First-principles data

La2WS6 (R-3), at 3 GPa by optB88-vdW → volume 21 Å³/atom
RuIr2Co (C2/m) by PBE → volume 13 Å³/atom
ordered Al0.5Ga0.5As (Pmn21) by PBE → volume 24 Å³/atom
Li2CdCrF7 (Ima2) by PBE+U → volume 14 Å³/atom
Ag8SnSe6 (Pmn21), +3% biaxial strain in the (001) plane by PBE → volume 24 Å³/atom; vs lab value: unstrained Ag8SnSe6 (Pmn21): volume 22.80 Å³/atom (diffraction)
fcc Fe (Fm-3m) by PBE (remark: not the ground state) → volume 11 Å³/atom; vs lab value: volume 11.89 Å³/atom (diffraction)
1T-TiTe2 (P-3m1), -2.4% biaxial strain in the (0001) plane by rev-vdW-DF2 → volume 26 Å³/atom; vs lab value: unstrained TiTe2 (P-3m1): volume 26.76 Å³/atom (diffraction)
SnGe3 (P-4m2), -1% uniaxial strain along [110] by LDA → volume 25 Å³/atom
Mo4S4SeTe3 (P3m1) by rev-vdW-DF2 → volume 21 Å³/atom
Mg2Tb3Nd5Ni2 (F-43m) by PBE → volume 28 Å³/atom
Pb2SnTiO6 (Fm-3m) by PBEsol → volume 13 Å³/atom
ordered Hg0.25Zn0.75Te (Cm) by MACE-MPA-0 (machine-learned potential) → volume 32 Å³/atom
InAuS3 (Cc) by PBEsol → volume 23 Å³/atom
Pt2Ni2SiGe3 (Pm), +1.5% biaxial strain in the (001) plane by PBE → volume 15 Å³/atom
IrMnO4 (Cmmm) by PET-OMat-S (machine-learned potential) (remark: not the ground state) → volume 11 Å³/atom
2H-AlN by PET-OMAD-S+D3(BJ) (machine-learned potential) → volume 10 Å³/atom; vs lab value: volume 10.43 Å³/atom (diffraction)
AlBCSe (P3m1) by rVV10 → volume 13 Å³/atom
AuNi6Al (P4/mmm) by PET-OMat-S (machine-learned potential) → volume 12 Å³/atom
AgBiSe2 (R-3m) by PBEsol → volume 32 Å³/atom; vs lab value: AgBiSe2 (P-3m1): volume 24.80 Å³/atom (diffraction)
YSi2NbO8 (I-4) by PBE → volume 10 Å³/atom
Hf2Zr3VN6 (C2), +3% uniaxial strain along [010] by MACE-MPA-0 (machine-learned potential) → volume 12 Å³/atom
InB7N8 (Cmm2), at 4 GPa by rev-vdW-DF2 → volume 9 Å³/atom
SnCdSe2 (R-3m) by r2SCAN → volume 25 Å³/atom
ordered ZnSe0.5S0.5 (P3m1), -1% uniaxial strain along [11-20] by r2SCAN+D3(BJ)-ATM → volume 21 Å³/atom
CaFeSi2O6 (C2/c), +2% biaxial strain in the (100) plane by PET-OMat-S (machine-learned potential) → volume 12 Å³/atom; vs lab value: unstrained CaFeSi2O6 (C2/c): volume 11.35 Å³/atom (diffraction)
YLuO3 (P3m1), -2% biaxial strain in the (11-20) plane by PBE → volume 13 Å³/atom
luzonite-type In3GaAs4 (P-43m) by PBEsol → volume 27 Å³/atom
Au2Cl3 (R-3c) by LDA → volume 21 Å³/atom
MgZn5O6 (Cm), -2.4% uniaxial strain along [100] by MACE-MPA-0+D3(BJ) (machine-learned potential) → volume 12 Å³/atom
Ge3SSeTe (P3m1) by PET-MAD-S 1.6 (machine-learned potential) (remark: doubtful: it relaxed to a cell whose proportions differ from the given one's by over 8%) → volume 24 Å³/atom
Nb2VRe (P2/m), +1% uniaxial strain along [010] by PET-OMat-S (machine-learned potential) → volume 16 Å³/atom
delta-HfN, at 5 GPa by r2SCAN → volume 11 Å³/atom; vs lab value: HfN (Fm-3m) at ambient pressure: volume 11.53 Å³/atom (diffraction)